Calculated properties

Calculations on Hg2MoO4 [P2/c] with r2SCAN+rVV10 (remark: without LO-TO splitting) yield a maximum zone-center phonon frequency (no LO-TO splitting) of 890 cm^-1.
With HSE06, we obtain for SrZn2TiTaN5 [Cc] (remark: without LO-TO splitting) a maximum zone-center phonon frequency (no LO-TO splitting) of 884 cm^-1.
With r²SCAN, we obtain for monoclinic HfO2 [P21/c] (remark: without LO-TO splitting) a maximum zone-center phonon frequency (no LO-TO splitting) of 770 cm^-1. As measured, it has a highest zone-centre phonon of 773 cm⁻¹ (Raman scattering).
With r2SCAN+U, we obtain for KLaMn2O6 [Fm-3m] (remark: without LO-TO splitting) a maximum zone-center phonon frequency (no LO-TO splitting) of 794 cm^-1.